Zn2SiSe4 in I-4 / r²SCAN / cell volume per atom: 23.3 Å3/atom
Ho3GaO6 in Cmc21 / r²SCAN / cell volume per atom: 13.0 Å3/atom; vs measured: volume 13.25 Å³/atom (diffraction)
Sr2CdIn3 in P3m1 / r2SCAN+rVV10 / cell volume per atom: 29.2 Å3/atom
ordered ZnTe0.75Se0.25 in I-42m / r2SCAN+rVV10 / cell volume per atom: 26.7 Å3/atom
Mg7Hg8SnSi16As32 in I-4 / HSEsol / cell volume per atom: 23.3 Å3/atom
AgMg3Cr8F48 in P-1 / r2SCAN+U+rVV10 / cell volume per atom: 12.0 Å3/atom
Ti15SnO32 in P-4m2 / r2SCANh / cell volume per atom: 11.4 Å3/atom
rock salt ZrP / r²SCAN / cell volume per atom: 18.5 Å3/atom; vs measured: volume 18.30 Å³/atom (diffraction)